According to revPBE+D3, cubic double perovskite NbAlSr2O6 has an a-axis lattice constant of 7.798 Å. In experiments on it, a = 7.779 Å (295 K, X-ray powder diffraction).

According to r2SCAN+D4, RhHf (space group Pm-3m) has an a-axis lattice constant of 3.247 Å. Experimentally, RhHf (Pm-3m) has a = 3.227 Å (experimental value quoted from Pearson's Handbook).

According to MS2, TmAu2 (space group I4/mmm) has an a-axis lattice constant of 3.630 Å and a lattice parameter c of 8.850 Å. Measurements on TmAu2 (I4/mmm) find a = 3.644, c = 8.896 Å (diffraction).

At the revPBE+D3 level, inverse Heusler CoFe2Si shows an a-axis lattice constant of 5.530 Å. As measured, CoFe2Si (F-43m) has a = 5.64 Å (polycrystal, 295 K, powder X-ray diffraction).

According to BLYP, rocksalt NdN has an a-axis lattice constant of 5.229 Å. In the lab, it shows a = 5.14 Å (NaCl type, structure type probable).

At the HSE06+D3 level, sigma-Ta2Al (space group P42/mnm) shows an a-axis lattice constant of 9.771 Å and a lattice parameter c of 5.114 Å. Experimentally, it has a = 9.828, c = 5.232 Å (Nb2Al type).

At the vdW-DF3-opt2 level, UAl3 (space group Pm-3m) shows an a-axis lattice constant of 4.257 Å. Experimentally, it has a = 4.28 Å (L1_2 (AuCu3 type)).

At the RPBE level, IrZr (space group Pm-3m) shows an a-axis lattice constant of 3.324 Å. Experimentally, it has a = 3.318 Å (B2).

According to r2SCAN+rVV10, C15 ZrV2 (space group Fd-3m) has an a-axis lattice constant of 7.391 Å. Experimentally, it has a = 7.448 Å (MgCu2 type (C15)).

According to BEEF-vdW, B2 RhGd has an a-axis lattice constant of 3.489 Å. In the lab, it shows a = 3.443 Å (CsCl type).

At the vdW-DF3-opt2 level, CuMg2 (space group Fddd) shows an a-axis lattice constant of 5.240 Å, a b-axis length of 8.978 Å and a lattice parameter c of 18.208 Å. Experiment gives it a = 5.29, c = 18.33 Å (on the paper's own axes).

At the PBE0 level, PdK2Se10 (space group Pbam) shows an a-axis lattice constant of 8.594 Å, a b-axis length of 16.894 Å and a lattice parameter c of 11.187 Å.

At the revPBE level, Pb3Bi(PO4)3 (space group Cc) shows an a-axis lattice constant of 10.735 Å, a b-axis length of 15.156 Å, a lattice parameter c of 9.277 Å and a ∠(a, c) of 125.30 deg.

According to LAK, Ni12LaB6 (space group Cmc21) has an a-axis lattice constant of 9.662 Å, a b-axis length of 7.466 Å and a lattice parameter c of 11.153 Å. Measurements on it find a = 9.598, b = 7.414, c = 11.075 Å (diffraction, on the paper's own axes).

At the r2SCANh level, Ta2MgO6 (space group P42/mnm) shows an a-axis lattice constant of 4.712 Å and a lattice parameter c of 9.176 Å. Measurements on it find a = 4.719, c = 9.2 Å (trirutile).

According to optB86b-vdW, AlHfAu2 (space group Fm-3m) has an a-axis lattice constant of 6.573 Å. Experiment gives it a = 6.55 Å (Cu2AlMn type, from two-phase alloy of this nominal composition, X-ray powder diffraction).